First-principles data

## Ca2ZrTiO6 (Amm2), on the lattice of Pb2ZrTiO6
PBEsol results
⟨dNN⟩: 1.993 Å
average distance from the Ca site to its 5 nearest neighbors: 2.484 Å

## Ta2NbSi6 (C222, orthorhombic), +1% isotropic strain within the (001) plane
r2SCAN results
computed energy gap: 0.0 eV

## Pb2SnSe3 (Pmmm)
MACE-MPA-0 (machine-learned potential) results
atomic volume: 26 Å³ per atom

## SnGeSSe (R3m, rhombohedral)
vdW-DF-cx results
remark: doubtful: it relaxed to a cell whose proportions differ from the given one's by over 8%
lowest optical-branch frequency at the BZ center (negative for an imaginary mode): 60.02 cm-1

## quartz-type boron orthophosphate (P3_121, trigonal), +1% isotropic strain within the (0001) plane
MACE-MPA-0 (machine-learned potential) results
ΔE vs. the undeformed cell: 1.004 meV atom⁻¹
direction-averaged in-plane stress σip (positive for tension): 1.575 GPa

## Al2PAs (R3m), +3% biaxial strain in the (0001) plane, other dimensions held
PBEsol results
εs: 12

## Fe6GaBi (P-6m2), spins ferromagnetic
PBE results
mean density of states in a window of roughly ±0.2 eV centred on EF: 0.671 states/eV per atom
spin polarisation near the Fermi level: -1.84 %
maximum local spin moment: 2.210 Bohr magnetons

## tetragonal rutile tin(IV) oxide
PBE results
computed lowest direct band-gap energy E_dir: 0.681 eV
measured: band gap = 3.5 eV (rutile)

## α′-Ag3In (Pm-3m), +1.5% biaxial strain in the (110) plane
revPBE+D3(BJ) results
lowest optical-branch frequency at the BZ center (negative for an imaginary mode): 102.2 cm-1

## vanadium(III) nitride (VN) (P4/nmm, tetragonal), under 2 GPa
r2SCAN results
density of states at the Fermi level: 0.741 states/eV per atom
Fermi-surface average of vF: 4.595 10⁵ m/s

## TaWO4 (Cmmm)
PBEsol results
computed energy gap: 0.0 eV

## TaWCo6 (P4/mmm, tetragonal), -0.8% isotropic strain within the (001) plane
CHGNet 0.3.0 (machine-learned potential) results
atomic volume: 12 Å³ per atom

## CrMn5GaGe (Amm2, orthorhombic), shear strain of +5.4% between the [001] and [010] directions
PBEsol results
remark: doubtful
⟨dNN⟩: 2.408 Å
distance from manganese to the closest atom in its first coordination shell: 2.349 Å
longest center-to-vertex distance in the Mn coordination polyhedron: 2.702 Å

## Rb2CuBiCl6 (P4/mmm)
PET-MAD-S 1.6 (machine-learned potential) results
lowest optical-branch frequency at the BZ center (negative for an imaginary mode): -92.77 cm-1

## BST 50/50 (BaSrTi2O6) (Cm, monoclinic), uniaxial strain ε = -1% along [010]
PBEsol results
atomic volume: 12 Å³ per atom

## calcium titanium trioxide (CaTiO3) (R3m, rhombohedral)
HSE06 results
computed lowest direct band-gap energy E_dir: 4.657 eV
measured: CaTiO3 (orthorhombic perovskite, Pnma): smallest direct gap = 3.5 eV (Gamma-Gamma, approximate)

## H2TiTeO6 (R-3)
r2SCAN results
average electron effective mass: 1.28 m_0

## lanthanum orthoniobate (LaNbO4) (I4_1/a, tetragonal)
PBE results
atomic volume: 14 Å³ per atom
measured: LaNbO4 (C2/c): volume = 13.85 Å³/atom (diffraction)

## W2MoS6, two-dimensional (2D) nanosheet, biaxially strained in plane by -1%
PBE results
average electron effective mass: 0.44 m_0

## RuMnCoSi (F-43m, cubic)
vdW-DF-cx results
magnetic moment: 1.0 μB per atom
measured: RuMnCoSi (alloy, Fm-3m): saturation moment per atom = 0.98 μB (3 K, vibrating sample magnetometry)

## TaCo2 (Fd-3m, cubic)
LDA results
calculated density: 13.89 g/cm³
⟨dNN⟩: 2.463 Å
lattice parameter along the a axis: 6.588 Å
average distance from the Ta site to its 16 nearest neighbors: 2.761 Å
measured: a = 6.72 Å (MgCu2 type (C15)); TaCo2 (α, MgZn2 type, P63/mmc): density = 12.73 g/cm³ (X-ray density, X-ray diffraction)

## Mg2Hg3Te5 (Imm2, orthorhombic)
PBEsol results
average electron effective mass: 0.04 m_0

## rutile zinc(II) fluoride (P4_2/mnm, tetragonal)
PBE results
remark: doubtful
hole eff. mass (directional harmonic avg.): 3.414 m_0

## Sr2RuFeO6 (P4/mmm, tetragonal)
revPBE+U results
remark: doubtful
atomic volume: 13 Å³ per atom